Simulation summary

Crystal  Symmetry  Case  Functional  Result  measured
tetragonal CaAlH4(BH4)  P-42m  -  HSE06  calculated bandgap 5.75 eV  -
orthorhombic KMnFeTe3  Cmcm  -  r2SCAN  ΔEf -0.58 eV/atom  -
monoclinic zirconium(II) iodide  P21/m  -  HSE06  ΔEf -1.05 eV/atom  ZrI2 (phase not stated): formation enthalpy -259 kJ/mol, or -0.895 eV/atom (298 K)
hexagonal ThAlSi  P-6m2  -  r2SCAN  V/N 21.8 Å³/atom  -
tetragonal SrMnGe  P4/nmm  NSP calculation  r2SCAN  V/N 24.0 Å³/atom  SrMnGe (P4/nmm): volume 24.26 Å³/atom (diffraction)
La2Cu2Br  P-6m2  no spin  r2SCAN  bulk modulus B0 47 GPa  -
cubic FeHfTe  F-43m  -  PBE  calculated minimum direct band gap 1.22 eV  -
trigonal Cs3K2NaSb2  P3m1  -  PBE  mass per unit volume 3.22 g/cc; energy relative to competing phases 19 meV/atom; cohesive energy (E_coh) 1.69 eV/atom  -
MoTe2  P31m  -  r2SCAN+D4  mass per unit volume 7.36 g/cc; energy relative to competing phases 88 meV/atom  MoTe2 (P63/mmc): density 7.7 g/cm³
orthorhombic Bi2Mg2Si2O9  Pbam  -  r2SCAN  ΔEf -2.46 eV/atom  -
monoclinic LiCoVSiO6  C2  -  HSE06  Eg (HSE06) 3.24 eV  -
AcPdSb  F-43m  -  r2SCAN+rVV10  mass per unit volume 8.86 g/cc; energy relative to competing phases 109 meV/atom; cohesive energy (E_coh) 4.84 eV/atom  -